Calculated properties

We ran SevenNet-l3i5 (machine-learned potential) on ScGaSnO5 [P2/m] and found that its volume is 12.9 Å³ per atom.

When monoclinic In$_{3}$GaN$_{4}$ [Pm] (+0.8% uniaxial strain along [010]) is calculated with GFN1-xTB (tight binding), the volume is 16.2 Å³ per atom.

When Nb8As3P5 [Cm] (+1% biaxial strain in the (001) plane) is calculated with r²SCAN, the volume is 16.8 Å³ per atom.

When CuPt-ordered Ga$_{2}$PAs (+2% biaxial strain in the (0001) plane) is calculated with WC, the volume is 22.4 Å³ per atom.

We ran PBE on orthorhombic Ru$_{3}$Ir [Imm2] (+1.6% biaxial strain in the (100) plane) and found that its volume is 14.2 Å³ per atom.

When rhombohedral CdGa$_{4}$As$_{4}$S [R3m] is calculated with PET-OMat-S (machine-learned potential), the volume is 24.3 Å³ per atom.

When Tm3Co3Ga8 [Immm] is calculated with PBE, the volume is 17.0 Å³ per atom.

We ran SCAN on delafossite CuScO$_{2}$ [R$\bar{3}$m] and found that its volume is 12.7 Å³ per atom. As measured, CuScO2 (R-3m) has a volume of 12.75 Å³/atom (diffraction).

We ran PET-OMat-S (machine-learned potential) on monoclinic In$_{2}$YAlN$_{4}$ [Pm] and found that its volume is 15.2 Å³ per atom.

We ran PET-MAD-S 1.6+D3(BJ) (machine-learned potential) on monoclinic Cd$_{3}$Hg$_{3}$SeTe$_{5}$ [Cm] (+2% uniaxial strain along [100]) and found that its volume is 33.9 Å³ per atom.

We ran r²SCAN on tetragonal Ta$_{5}$Ge$_{3}$ [I4/mcm] (-1% biaxial strain in the (001) plane) and found that its volume is 16.3 Å³ per atom.

We ran Stillinger-Weber (force field) on zinc-blende ZnS [F-43m] (-0.5% biaxial strain in the (001) plane) and found that its volume is 19.7 Å³ per atom. As measured, unstrained ZnS (F-43m) has a volume of 19.09 Å³/atom (diffraction).

When calcite-type AlBO$_{3}$ (-3% biaxial strain in the (0001) plane) is calculated with vdW-DF-C09, the volume is 7.7 Å³ per atom. Experiment gives unstrained AlBO3 (R-3c) a volume of 7.91 Å³/atom (diffraction).

We ran GFN1-xTB (tight binding) on orthorhombic SiGe [Imm2] (-2.25% biaxial strain in the (100) plane) and found that its volume is 22.5 Å³ per atom.

When hexagonal HfCo$_{6}$Ge$_{6}$ [P6/mmm] (-2% uniaxial strain along [11-20]) is calculated with PET-OMat-S (machine-learned potential), the volume is 13.0 Å³ per atom.

We ran rSCAN on zinc blende GaAs and found that its volume is 22.9 Å³ per atom. In the lab, GaAs (F-43m) shows a volume of 22.59 Å³/atom (diffraction).

We ran GFN1-xTB (tight binding) on 4H-Ge [P63/mmc] (+4.5% biaxial strain in the (0001) plane) and found that its volume is 25.9 Å³ per atom. When unstrained Ge (Fd-3m) is measured, the volume is 22.63 Å³/atom (298 K, diffraction).

When orthorhombic HgGa$_{2}$S$_{4}$ [Aem2] is calculated with SevenNet-l3i5 (machine-learned potential), the volume is 23.7 Å³ per atom. As measured, HgGa2S4 (I-4) has a volume of 22.21 Å³/atom (diffraction).

When rhombohedral CdMgS$_{2}$ [R3m] is calculated with PBE, the volume is 24.6 Å³ per atom.

We ran LDA on rhombohedral Ga$_{3}$Al$_{2}$Sb$_{5}$ [R3m] and found that its volume is 28.0 Å³ per atom.

We ran r²SCAN on HfZrTi2O8 [Cmm2] (-0.5% uniaxial strain along [100]) and found that its volume is 11.5 Å³ per atom.

We ran PBE+D3(BJ) on trigonal BaNa$_{2}$S$_{2}$ [P$\bar{3}$m1] and found that its volume is 26.9 Å³ per atom.

When CdF2 [P42/mnm] (+2.4% biaxial strain in the (001) plane) is calculated with PBE, the volume is 16.4 Å³ per atom. Experimentally, unstrained CdF2 (Fm-3m) has a volume of 13.03 Å³/atom (diffraction).

When monoclinic Ta$_{2}$W$_{2}$CN [P2/m] (+0.75% uniaxial strain along [100]) is calculated with r²SCAN, the volume is 13.0 Å³ per atom.

We ran MACE-MPA-0 (machine-learned potential) on ZrTa7Si8 [Pmmm] and found that its volume is 15.8 Å³ per atom.

When monoclinic PtPdNi$_{2}$Si$_{4}$ [Pm] is calculated with PET-OMat-S (machine-learned potential), the volume is 13.6 Å³ per atom.

When Nb$_{2}$AlC MAX phase (at 12 GPa) is calculated with PET-MAD-S 1.6 (machine-learned potential), the volume is 13.7 Å³ per atom.

When trigonal Mo$_{2}$SSe$_{3}$ [P3m1] is calculated with PBE+D3(BJ), the volume is 19.0 Å³ per atom.

We ran PBE on LaYO3 [P3m1] (+0.75% biaxial strain in the (10-10) plane) and found that its volume is 15.3 Å³ per atom.

When rhombohedral Mg$_{4}$GaSb [R$\bar{3}$m] is calculated with LDA, the volume is 23.8 Å³ per atom.

We ran PET-OMAD-S (machine-learned potential) on monoclinic WMo [P2/m] (+2% biaxial strain in the (001) plane) and found that its volume is 15.9 Å³ per atom.

When trigonal SrGaGeH [P3m1] is calculated with PET-OMat-S (machine-learned potential), the volume is 19.6 Å³ per atom.